Simulation summary

formula, space group, case, experiment, theory, remark, result
ReSe3TaTe, P3m1, -, -, r2SCAN+rVV10, -, density of states within about 0.2 eV of the Fermi level 0.621 states/eV per atom; spin polarisation near the Fermi level 25.64 %; largest spin moment on one atom 0.609 μB
BiNbO4 (bismuth orthoniobate), Cmmm, -, "BiNbO4 (P-1): optical gap = 3.36 eV (at an unstated temperature, by diffuse reflectance, on a polycrystal)", mBJ, -, calculated smallest direct gap 1.988 eV
Ge3SSeTe, Imm2, -, -, revPBE, doubtful: the gap is so narrow that the bands may be inverted, hole mass (harmonic mean over directions) 0.132 m_e
CoGeNiSi, P21, (010) in-plane biaxial strain of -3%, -, MACE-MPA-0 (machine-learned potential), -, volume 11.5 Å³/atom
AlGa2P3, I-4m2, at 4 GPa, -, PBE, -, lowest optical phonon at the zone centre (negative if imaginary) 94.64 cm⁻¹
Ge2PdPt, Pmc21, +3% [001] uniaxial strain, -, PBEsol, -, longest distance from Pt to its first shell of neighbours 3.047 Å; mean transverse strain -1.142 %
Mn, Im-3m, -, -, PET-OMat-S (machine-learned potential), -, elastic constant C11 108.7 GPa; elastic constant C12 114.1 GPa; elastic constant C44 109.8 GPa
BiGaGe2Te5, P3m1, +2% [1-100] uniaxial strain, -, rev-vdW-DF2, -, volume 29.5 Å³/atom
willemite-II Si3N4, I-43d, -, Si3N4 (amorphous): band gap = 5.0 eV (approximate value), PBE0, -, calculated band gap 6.28 eV
BGa2N4Y, P3m1, -, -, GW (G₀W₀@PBE), -, calculated smallest direct gap 2.531 eV
O10SbTa3, P4mm, -, -, PBE, -, volume 19.1 Å³/atom
CdI2-type stannic selenide, -, "-2.25% [1-100] uniaxial strain, lateral dimensions fixed", -, PET-OMat-S+D3(BJ) (machine-learned potential), -, "energy relative to the unstrained cell 4.595 meV/atom; uniaxial stress, positive in tension -2.600 GPa"
CuIn2, P-3m1, at 1 GPa, -, PET-MAD-S 1.6 (machine-learned potential), -, lowest optical phonon at the zone centre (negative if imaginary) 62.88 cm⁻¹
TaMoSe3Te, P3m1, -, -, PBE+D3(BJ), -, density 8.215 g/cm³; mean distance to the nearest neighbour 2.597 Å; lattice constant a 3.401 Å; lattice constant c 12.95 Å; mean distance from the Ta site to its 6 nearest neighbours 2.674 Å
Nb2TaW3, P1, -, -, LDA, doubtful: it includes the strain energy of another functional's geometry, energy of formation -0.06 eV/atom
NaLaTi2O6, I-42m, "+2.4% biaxial strain in the (100) plane, other dimensions held", -, rSCAN, -, calculated band gap 2.24 eV
HfO6Si2, C2, at the lattice parameters of GeSi2O6, -, PBE, -, hole mass (harmonic mean over directions) 2.010 m_e
BiPdPtSb, P3m1, -, -, PBE, -, calculated band gap 0.00 eV
ordered Mg0.5Zn0.5Se, P3m1, -, -, SevenNet-l3i5 (machine-learned potential), -, volume 25.4 Å³/atom
BGaP2, P3m1, -, -, revPBE, -, bulk modulus 99 GPa
AuO6PSn2, Pmm2, -, -, PBE, -, volume 13.5 Å³/atom
nevskite (bismuth monoselenide), -, (0001) in-plane biaxial strain of +0.5%, unstrained BiSe (Fm-3m): volume = 26.87 Å³/atom (diffraction), GFN1-xTB (tight binding), -, volume 26.8 Å³/atom
ordered Sc0.5In0.5N, C2/m, "under biaxial strain of +1.6% in the (001) plane, other dimensions fixed", -, PBEsol, doubtful, hole mass (harmonic mean over directions) 0.560 m_e
fluorite magnesium difluoride, -, -, "MgF2 (P42/mnm): optical gap = 11.8 eV (single crystal, approximate one-photon absorption edge)", GW (G₀W₀@PBE), -, calculated smallest direct gap 10.80 eV
Al2AsBi, P-4m2, -, -, r2SCAN, -, calculated smallest direct gap 0.565 eV
CaF12Pt2Zn, P-1, -, -, PBE, -, energy of formation -2.03 eV/atom
AlIn3N6Sc2, P31m, -, -, r2SCAN, -, mean electron mass 0.24 m_e
anhydrite (CaSO4), Cmcm, +1% biaxial strain in the (100) plane, -, PBEsol, -, "energy relative to the unstrained cell 0.923 meV/atom; mean in-plane stress, positive in tension 1.637 GPa"
CoCu2NiTi4, P4mm, "under biaxial strain of +3.6% in the (110) plane, other dimensions fixed", -, PBE, -, mean distance to the nearest neighbour 2.579 Å; shortest distance from Ni to its first shell of neighbours 2.545 Å; longest distance from Ni to its first shell of neighbours 3.138 Å
GaInPSb, Pmm2, (100) in-plane biaxial strain of -2.4%, -, SevenNet-l3i5+D3(BJ) (machine-learned potential), -, lowest optical phonon at the zone centre (negative if imaginary) 69.70 cm⁻¹
Hg2Mg3S4Se, R3m, (0001) in-plane biaxial strain of +1%, -, PW91, -, "hole mass (harmonic mean over directions) 0.249 m_e; energy relative to the unstrained cell 1.418 meV/atom; mean in-plane stress, positive in tension 0.886 GPa"
Ru2TaW, Pmmm, at 15 GPa, -, PBEsol, -, longest distance from Ta to its first shell of neighbours 2.835 Å; change in volume -4.493 %